Computed values

DFT (PBEsol) run on ordered Mg0.375Hg0.625S (#160) (remark: doubtful: the gap is so narrow that the bands may be inverted) finished: electron effective mass m* = 0.05 m_e
r²SCAN+D4 run on C12H6Se6 (#15), at 8 gigapascals finished: cell volume per atom = 11 Å³/atom; vs observed: C12H6Se6 (C2/c) at ambient pressure: volume 16.01 Å³/atom (295 K, diffraction)
r2SCAN meta-GGA run on hafnium manganese selenide (Hf2MnSe4) (#12) finished: DOS within ~0.2 eV of E_F = 0.333 states/eV per atom, spin polarization around the Fermi energy = 1.85 %, largest local spin magnetic moment μ_spin = 4.136 Bohr magnetons
r2SCAN meta-GGA run on VRhPd6 intermetallic (#123) finished: cell volume per atom = 15 Å³/atom
r²SCAN+rVV10 run on Pb2HgO2Cl2 (#12) finished: calculated band-gap energy = 2.6 eV
DFT-LDA run on TiCoCuIr intermetallic (#216) finished: cell volume per atom = 12 Å³/atom
PET-MAD-S 1.6 (machine-learned potential) run on PbTe (P63/mmc) finished: arithmetic mean of the Voigt and Reuss shear moduli = 19.93 GPa, Hill-averaged Young's modulus = 51.04 GPa, C11 = 53.10 GPa, C12 = 27.17 GPa, C13 = 30.67 GPa, C33 = 70.66 GPa; vs observed: PbTe (Fm-3m): shear modulus 22.6 GPa, Young's modulus 58 GPa
GFN1-xTB (tight binding) run on In5N4P (R3m) finished: cell volume per atom = 19 Å³/atom